- MnCoNi2 [Pmmm], -1% uniaxial strain along [100]: GGA-PBEsol magnetization M 0.00 μB/atom
- Al1 Mn1 Ru2 [I4/mmm, #139]: HSE magnetization M 0.00 μB/atom
- F6 In1 Rb2 V1 [P-1, #2]: r²SCAN magnetization M 0.20 μB/atom
- antiperovskite ZnCo3C, lattice parameters set to MgCo3C values: SCAN magnetization M 0.93 μB/atom
- Al1 La2 Mn1 O6 [P4/mmm, #123], pressure: 4 GPa: r²SCAN magnetization M 0.40 μB/atom
- Cs2CuF6 [Fm-3m], -3% uniaxial strain along [111]: r²SCAN+D3(BJ) magnetization M 0.11 μB/atom
- Co1 F4 Li1 [P21/c, #14], +2% uniaxial deformation along [100]: GGA-PBEsol (remark: not the ground state) magnetization M 0.67 μB/atom
- Lu5 Ni1 Pb3 [P63/mcm, #193]: GGA-PBE magnetization M 0.00 μB/atom
- L12 Pd3Fe, +2.4% (001) biaxial strain: r²SCAN magnetization M 1.11 μB/atom; vs experimental value: unstrained Pd3Fe (Pm-3m): saturation moment per atom 1.147 μB (experimental moment per unit cell)
- Ni: GGA-PBEsol magnetization M 0.63 μB/atom; vs experimental value: saturation moment per atom 0.606 μB (at absolute zero)
- Ag1 Co2 Fe1 Ni4 [Pmm2, #25]: vdW-DF2 magnetization M 1.01 μB/atom
- Co1 F6 Ni1 Zn1 [P42nm, #102]: r²SCAN magnetization M 0.11 μB/atom
- Fe1 Li1 O8 S2 [C2/m, #12], pressure: 2 GPa: PBE+U magnetization M 0.42 μB/atom
- Zn4BiVO8 [C2/m]: r²SCAN magnetization M 0.01 μB/atom
- Fe5 Pt2 [C2/m, #12]: GGA-PBEsol magnetization M 1.99 μB/atom
- O4 Ti1 V1 [P-421m, #113]: GGA-PBEsol magnetization M 0.17 μB/atom
- Mn2 O6 Ti1 Zr1 [R3, #146], +1.5% strain along the [1-100] axis, no transverse cell relaxation: GGA-PBEsol magnetization M 0.00 μB/atom
- Co3 Fe5 Pt2 [P4/mmm, #123]: GGA-PBE magnetization M 1.91 μB/atom
- H1 Ni2 [R-3m, #166], +1% uniaxial deformation along [0001]: GGA-PBE magnetization M 0.14 μB/atom
- rutile VO2 [P42/mnm, #136]: GGA-PBEsol magnetization M 0.33 μB/atom
- Co2 Fe1 Mn1 Ni4 [Pmm2, #25]: rSCAN magnetization M 1.54 μB/atom
- Eu1 Ga1 Ge1 Zn2 [P4/nmm, #129]: PBE+U magnetization M 1.40 μB/atom
- Fe1 Li2 O3 [C2/m, #12], +2% biaxial strain in (001), no Poisson relaxation: vdW-DF magnetization M 0.33 μB/atom
- Eu1 Te1 [Fm-3m, #225]: GGA-PBE magnetization M 3.50 μB/atom
- Cr1 O3 Ti1 [R-3, #148]: DFT-LDA magnetization M 0.45 μB/atom
- As1 Mn2 P1 S6, two-dimensional structure, in-plane ε_xx = ε_yy = +6%: SCAN magnetization M 0.80 μB/atom
- CuCr2Se4 [Fd-3m]: GGA-PBEsol magnetization M 0.74 μB/atom; vs experimental value: saturation moment per atom 0.68 μB (5 K, magnetometry)
- Cl2 Mn1 [C2/m, #12], -3.6% biaxial strain in (001), no Poisson relaxation: DFT-LDA magnetization M 0.00 μB/atom
- KMo2O4 [Fd-3m]: SCAN (remark: not the ground state) magnetization M 0.71 μB/atom
- Cu1 Fe1 O1 Se1 [P4/nmm, #129], lattice parameters set to CuFeOS values: rev-vdW-DF2 magnetization M 1.06 μB/atom
- Ni2 O1 Se1 [P4/mmm, #123]: GGA-PBE magnetization M 0.27 μB/atom
- Fe1 O6 Sr2 Ti1 [Fm-3m, #225]: WC (remark: doubtful) magnetization M 0.20 μB/atom